compound	space group	method	remark	result	experiment
CaUMoO₆	P-1	r²SCAN+U	-	max. atomic moment 0.92 Bohr magnetons; saturation magnetization 0.20 T; FM stabilisation energy against the most favourable competing order 2 meV per magnetic atom	-
Cs₄KMnS₄	C2/c	DFT (PBE)	-	max. atomic moment 3.27 Bohr magnetons; saturation magnetization 0.00 T; FM stabilisation energy against the most favourable competing order -5 meV per magnetic atom	-
Ca₂LaP₂	I4mm	r2SCAN meta-GGA	-	max. atomic moment 0.09 Bohr magnetons; saturation magnetization 0.07 T; Fermi-level spin polarization magnitude 41 %; FM stabilisation energy against the most favourable competing order 46 meV per magnetic atom	-
KBaCuMn₂S₄	Cmme	r2SCAN meta-GGA	-	max. atomic moment 3.99 Bohr magnetons; saturation magnetization 0.00 T; FM stabilisation energy against the most favourable competing order -148 meV per magnetic atom	-
CsLi₂FeF₆	R-3m	r²SCAN+U	the magnetic order is undecided	max. atomic moment 4.11 Bohr magnetons; saturation magnetization 0.00 T; FM stabilisation energy against the most favourable competing order 0.0 meV per magnetic atom	-
NaCrTe₂	R-3m	DFT (PBE)	-	max. atomic moment 3.06 Bohr magnetons; saturation magnetization 0.00 T; FM stabilisation energy against the most favourable competing order 0.0 meV per magnetic atom	NaCrTe2 (P-3m1): saturation moment per atom = 0.65 μB (single crystal, in a saturating field, 2 K, SQUID magnetometry)
MnFe₄Si₃	Im-3m	DFT (PBE)	-	max. atomic moment 2.48 Bohr magnetons; saturation magnetization 0.41 T; Fermi-level spin polarization magnitude 100 %; FM stabilisation energy against the most favourable competing order 78 meV per magnetic atom	MnFe4Si3 (alloy, P63/mcm): saturation moment per atom = 0.9523 μB (20 K, vibrating-sample magnetometry)
Tl9CeTe6	I4/m	r2SCAN meta-GGA	-	max. atomic moment 1.05 Bohr magnetons; saturation magnetization 0.02 T; FM stabilisation energy against the most favourable competing order 0.0 meV per magnetic atom	-
B2 LaCd	-	r2SCAN meta-GGA	-	max. atomic moment 0.21 Bohr magnetons; saturation magnetization 0.09 T; Fermi-level spin polarization magnitude 33 %; FM stabilisation energy against the most favourable competing order 14 meV per magnetic atom	-
HgMn₂O₄	I4₁/amd	r²SCAN+U	-	max. atomic moment 3.36 Bohr magnetons; saturation magnetization 0.00 T	-
MnTiO(PO₄)	C2/c	r2SCAN meta-GGA	-	max. atomic moment 4.13 Bohr magnetons; saturation magnetization 0.00 T; FM stabilisation energy against the most favourable competing order -4 meV per magnetic atom	-
BaMnTc2O6	R3	r²SCAN+U	-	max. atomic moment 4.31 Bohr magnetons; saturation magnetization 0.48 T; FM stabilisation energy against the most favourable competing order 19 meV per magnetic atom	-